Computed values

Formula & Symmetry & Functional & net magnetization [μ_B/atom] & expt. \\
\hline
KCrSe2 & Fd-3m & r2SCAN+rVV10 & 0.75 & KCrSe2 (R-3m): saturation moment per atom = 0.6825 μB (in a saturating field, 2 K, vibrating-sample magnetometry) \\
tetragonal manganese tin oxide (MnSn2O6) & P42/mnm, no. 136 & r2SCAN+U & 0.33 & - \\
orthorhombic iron ruthenium phosphide (Fe2RuP4) & Pmn21, no. 31 & r2SCAN+rVV10 & 0.00 & - \\
Ca7La2Y2O9 & I4/mmm & DFT (r2SCAN) & 0.07 & - \\
rhombohedral Tl3Co(OH)12 & R-3, no. 148 & r2SCAN+rVV10 & 0.00 & - \\
CaHf5Pd & Cmcm & DFT (r2SCAN) & 0.00 & - \\
trigonal CoSbPO6 & P312, no. 149 & r2SCAN+U+rVV10 & 0.00 & - \\
trigonal indium titanium fluoride (In2TiF6) & P-3m1, no. 164 & r2SCAN+U & 0.00 & - \\
rhombohedral silver arsenide (Ag3As2) & R-3m, no. 166 & r2SCAN+rVV10 & 0.00 & - \\
trigonal manganese thorium oxide (Mn2ThO6) & P-31m, no. 162 & r2SCAN+U & 0.00 & - \\
monoclinic Ca2SiO4 & Pc, no. 7 & DFT (r2SCAN) & 0.00 & - \\
orthorhombic Mo2Sb3P2 & Amm2, no. 38 & r2SCAN+rVV10 & 0.00 & - \\